Simulation summary

As measured, Pd2Si (P-62m) has a Debye temperature of 337 K (calorimetric, low-temperature specific heat). palladosilicide (Pd2Si) was studied in optB88-vdW, where its longitudinal speed of sound equals 5.04 km/s, its transverse speed of sound equals 2.21 km/s and its Debye temperature equals 296 K.
When H1 Li1 O1 (P4/nmm) is measured, a = 3.56, c = 4.34 Å (tetragonal). Within PBE0, H1 Li1 O1 (P4/nmm) is found to have a lattice constant a of 3.524 Å and a lattice constant c of 4.556 Å.
When CsNO3 (P31) is measured, the volume is 17.70 Å³/atom (diffraction). CsNO3 (P31) was studied in revPBE (remark: it relaxed far from the starting structure), where its volume equals 22.1 Å³/atom.
Measurements on FeCO3 (R-3c) find a shear modulus of 51 GPa (siderite), a Poisson's ratio of 0.32 (siderite), a C11 of 229 GPa (by Brillouin spectroscopy), a C12 of 112 GPa (by Brillouin spectroscopy) and a C13 of 75 GPa (by Brillouin spectroscopy). Measurements on FeCO3 (siderite, R-3c) find a Young's modulus of 125 GPa (film, 298 K, average, polycrystalline corrosion scale grown on carbon steel, Vickers micro-indentation). Within MS2, siderite (FeCO3) (R-3c) is found to have an isotropic shear modulus of 114 GPa, an isotropic Young's modulus of 278 GPa, an isotropic Poisson's ratio of 0.221, an elastic constant C11 of 400 GPa, an elastic constant C12 of 94.0 GPa and an elastic constant C13 of 96.4 GPa.
Within revPBE+D3, wüstite (FeO) (remark: in its own antiferromagnetic order) is found to have a net magnetic moment of 0.00 μB/atom.
When RuS2 (Pa-3) is measured, the smallest direct gap is 1.85 eV. Within CAM-B3LYP, pyrite-type RuS2 (Pa-3) (on the r2SCAN structure) is found to have a calculated least direct gap of 4.95 eV.
Measurements on BiCuOSe (P4/nmm) find a band gap of 0.8 eV (ZrSiCuAs type, indirect). Within r2SCAN with independent particles and HSE06's gap, where absorption reaches 1 per μm, BiCuOSe (P4/nmm) (on the r2SCAN structure) (remark: by direct transitions alone, 0.14 eV above the indirect gap) is found to have a calculated optical gap of 1.27 eV.
In the lab, Cu (Fm-3m) shows a shear modulus of 45.5 GPa (polycrystal, 293 K), a Young's modulus of 124 GPa (bulk), a Poisson's ratio of 0.33 (fcc, approximate), a C11 of 168 GPa (fcc, single crystal) and a C12 of 121.4 GPa (cubic, single crystal, 298 K). Within r2SCAN+D4, fcc Cu is found to have an isotropic shear modulus of 60.6 GPa, an isotropic Young's modulus of 163 GPa, an isotropic Poisson's ratio of 0.342, an elastic constant C11 of 212 GPa, an elastic constant C12 of 152 GPa and an elastic constant C13 of 152 GPa.
Experimentally, ScPd (Pm-3m) has a volume of 17.69 Å³/atom (diffraction). CsCl-type ScPd was studied in AM05, where its volume equals 17.4 Å³/atom.
As measured, KF (Fm-3m) has a shear modulus of 16 GPa, a Young's modulus of 41 GPa, a Poisson's ratio of 0.274 (298 K), a C11 of 65.6 GPa (NaCl type, single crystal, 298 K) and a C12 of 14.6 GPa (NaCl type, single crystal, 298 K). B1 KF was studied in HSE06+D3, where its isotropic shear modulus equals 19.4 GPa, its isotropic Young's modulus equals 49.7 GPa, its isotropic Poisson's ratio equals 0.278, its elastic constant C11 equals 83.9 GPa, its elastic constant C12 equals 13.9 GPa and its elastic constant C13 equals 13.9 GPa.
When AgSbO3 (Fd-3m) is measured, the band gap is 2.3 eV (powder, spectroscopic ellipsometry). pyrochlore AgSbO3 was studied in HSE06, where its calculated band gap equals 2.15 eV.
Within AM05, Cs1 O6 Os2 (Fd-3m) is found to have a volume of 14.5 Å³/atom.